| formula | symmetry | system | method | remark | result | observed |
|---|---|---|---|---|---|---|
| TiCoCuAl | Pmm2 | - | DFT (r2SCAN) | - | density of states within about 0.2 eV of the Fermi level 0.713 states/eV per atom; mean Fermi velocity 3.306 10⁵ m/s | - |
| RuCo2NiSi8 | #160 | biaxially strained by +2.25% in the (0001) plane | PET-OMat-S (machine-learned potential) | - | energy relative to the unstrained cell 7.567 meV/atom; mean in-plane stress, positive in tension 4.285 GPa | - |
| WCrO6 | - | sheet | DFT-LDA | doubtful | ionization potential 9.25 eV | - |
| spinel V3O4 | - | biaxially strained by +1.2% in the (001) plane | AM05 | - | magnetic moment 0.94 μB/atom | - |
| molybdenum disulfide (MoS2) | - | nanosheet, in-plane εxx = εyy = +1.2% | DFT-LDA | - | hole mass (harmonic mean over directions) 2.482 m_e | - |
| Ga3B3N5Sb | #156 | - | rev-vdW-DF2 | - | density of states within about 0.4 eV of the Fermi level 0.083 states/eV per atom | - |
| La3NbO7 | #63 | +2.4% axial strain in the [100] direction | DFT (PBEsol) | doubtful | electron effective mass 1.54 m_e | - |
| MoPBr | P-6m2 | at 3 GPa | PBE+D3(BJ) | - | change in volume -3.716 % | - |
| gupeiite (triiron silicide) | - | - | DFT-LDA | doubtful: it includes the strain energy of another functional's geometry | formation energy -0.37 eV/atom | formation enthalpy = -81 kJ/mol |
| Ni | Fm-3m | spins ferromagnetic | WC | - | magnetic moment 0.62 μB/atom | Ni (Fm-3m): saturation moment per atom = 0.616 μB (extrapolated to 0 K) |
| manganese silicon nitride (MnSiN2) | #33 | ferromagnetic order | DFT (PBEsol) | - | largest spin moment on one atom 3.857 μB | - |
| Ga2TeS | P4/mmm | - | DFT (PBE) | - | density 5.527 g/cm³; mean distance to the nearest neighbour 2.933 Å; lattice constant a 3.318 Å; lattice constant c 8.160 Å; mean distance from the Ga site to its 13 nearest neighbours 3.185 Å | - |
| indium monoselenide (InSe) | #58 | lattice fixed to that of InS | DFT (PBEsol) | doubtful | calculated band gap 0.15 eV | unstrained InSe (R3m): band gap = 1.26 eV (300 K, Photoluminescence) |
| CaCdCo4O8 | F-43m | - | SCAN | - | calculated band gap 1.87 eV | - |
| GaAl5P3As3 | P3m1 | - | GFN1-xTB (tight binding) | - | volume 21.7 Å³/atom | - |
| W2CoB2 | #71 | - | PET-OMAD-S (machine-learned potential) | - | volume 10.1 Å³/atom | volume = 10.26 Å³/atom (diffraction) |
| WMoSe4 | P-3m1 | - | DFT (PBEsol) | - | electron effective mass 0.56 m_e | - |
| Pb4Zr2Sb2O13 | #44 | -1.2% axial strain in the [100] direction | PBE0@PBE | - | calculated band gap 3.23 eV | - |
| westerveldite (iron arsenide) | - | biaxially strained by +1.2% in the (010) plane | DFT (PBE) | - | longest distance from Fe to its first shell of neighbours 2.521 Å; strain normal to the (010) plane -1.039 % | - |
| GaAl3P2As2 | #6 | biaxially strained by +2% in the (001) plane | GW (G0W0@PBE) | - | calculated smallest direct gap 2.092 eV | - |
| potassium hexafluorocobaltate(III) (K3CoF6) | #225 | - | rSCAN | - | density of states within about 0.2 eV of the Fermi level 0.758 states/eV per atom; spin polarisation near the Fermi level -100 %; largest spin moment on one atom 3.222 μB | - |
| iron selenide (FeSe) | #194 | pressurized to 3 GPa | DFT (PBEsol) | - | lattice constant a 3.671 Å; lattice constant c 4.857 Å; density 7.898 g/cm³; mean distance to the nearest neighbour 2.436 Å; mean distance from the Fe site to its 8 nearest neighbours 2.439 Å | FeSe (NiAs type, P63/mmc) at ambient pressure: a = 3.617, c = 5.88 Å; FeSe (P4/nmm) at ambient pressure: density = 6.7 g/cm³ (300 K) |
| ZnBi2Te4 | - | nanosheet, in-plane εxx = εyy = +2.4% | HSE06@PBE | - | ionization potential 5.40 eV | - |
| Fe7PtMnNi5 | P4mm | - | MACE-MPA-0 (machine-learned potential) | - | volume 11.8 Å³/atom | - |
| LiV2O4 | #11 | -3% axial strain in the [001] direction | DFT (PBE) | - | magnetic moment 0.43 μB/atom | - |
| strontium peroxide (SrO2) | #139 | lattice fixed to that of BaO2 | DFT-LDA | doubtful | electron effective mass 0.65 m_e | - |
| Sr2ScMnO5F | #47 | lattice fixed to that of Sr2GaMnO5F | HSEsol | - | magnetic moment 0.30 μB/atom | - |
| CaPd2As2 | #139 | - | DFT (PBE) | - | lowest optical phonon at the zone centre (negative if imaginary) 32.53 cm⁻¹ | - |
| barium zinc fluoride (BaZnF4) | #166 | - | DFT (PBE) | - | volume 15.7 Å³/atom | BaZnF4 (Cmc21): volume = 14.87 Å³/atom (200 K, diffraction) |
| Li2CdZnP2 | #160 | -4.5% axial strain in the [1-100] direction | DFT (PBE) | - | electron effective mass 0.11 m_e | - |
| cobalt(II) selenide (CoSe) | #194 | pressurized to 3 GPa | r2SCAN+rVV10 | - | calculated band gap 0.00 eV | - |
| Li2MnVO5 | #129 | - | PBE+U | - | formation energy -2.20 eV/atom | - |